Simulation summary

GW (G0W0 from PBE) gives cubic cesium tin bromide a theoretical smallest direct gap of 1.095 eV.
PBEsol gives bcc molybdenum a density of states within about 0.2 eV of the Fermi level of 0.615 states/eV per atom, a mean Fermi velocity of 8.062 10⁵ m/s, a shear modulus (Hill average) of 126.5 GPa, a Young's modulus (Hill average) of 330.2 GPa, an elastic constant C11 of 497.2 GPa and an elastic constant C12 of 173.8 GPa. Experiment gives it a shear modulus of 116 GPa (bcc), a Young's modulus of 320 GPa (bcc, 293 K), a C11 of 463.7 GPa (bcc, 298 K) and a C12 of 158 GPa (single crystal, 300 K).
PBE gives SnSiGe2 in P-4m2 a lowest optical phonon at the zone centre (negative if imaginary) of 68.28 cm⁻¹.
r2SCAN gives rhombohedral yttrium scandium nitride (Y₂Sc₃N₅) in R3̄m ((0001) in-plane biaxial strain of -4.5%) an energy relative to the unstrained cell of 78.05 meV/atom and a mean in-plane stress, positive in tension of -23.06 GPa.